Simulation summary

Within DFT-LDA, pyrite-type MgTe2 (-0.75% biaxial strain in the (111) plane) (remark: without LO-TO splitting) is found to have a top zone-centre optical mode of 244 cm⁻¹.
Within GGA-PBE, ordered K0.5Li0.5HO [No. 6] (-1% biaxial strain in the (100) plane) is found to have a calculated E_gap of 3.06 eV.
Within SCAN, ordered CdSe0.75Te0.25 [No. 8] (+3.38% shear strain between [010] and [100]) is found to have an electron effective mass of 0.08 m_e.
MoNbSe3Te [No. 156] was studied in rev-vdW-DF2, where its volume equals 22.3 Å^3/atom.
GaN3Sc2 [No. 139] (on the lattice of Sc2InN3) was studied in SevenNet-l3i5 (machine-learned potential), where its stiffness matrix element C44 equals 121.5 GPa, its Poisson's ratio (Voigt–Reuss–Hill average) equals 0.234, its longitudinal acoustic velocity (polycrystalline average) equals 7.375 km s⁻¹, its shear sound speed (polycrystalline) equals 4.344 km s⁻¹ and its Debye characteristic temperature from elastic data equals 625.5 K.
AlLi5N2Te [No. 123] was studied in PET-OMat-S (machine-learned potential), where its lowest zone-center optical phonon frequency (negative if imaginary) equals 61.07 cm⁻¹.
Hf2Ti5N7 [Immm] (-1.2% biaxial strain in the (001) plane) was studied in GGA-PBE, where its calculated E_gap equals 0.00 eV.
rock-salt HgTe [No. 225] was studied in PET-OMat-S (machine-learned potential), where its volume equals 29.1 Å^3/atom. Measurements on HgTe (F-43m) find a volume of 33.50 Å³/atom (diffraction).
AgP2 [P21/c] (+4.5% shear strain between [001] and [010]) was studied in GGA-PBE, where its lowest zone-center optical phonon frequency (negative if imaginary) equals 49.68 cm⁻¹.
Sr2H2ClBr [P4mm] was studied in GLLB-SC, where its orientationally averaged effective hole mass (harmonic average) equals 0.938 m_e.
ErCuSn [F-43m] was studied in GGA-PBEsol, where its enthalpy of formation equals -0.57 eV per atom.
B20-type GeMn (-0.75% biaxial strain in the (001) plane) was studied in MACE-MPA-0 (machine-learned potential), where its volume equals 13.3 Å^3/atom.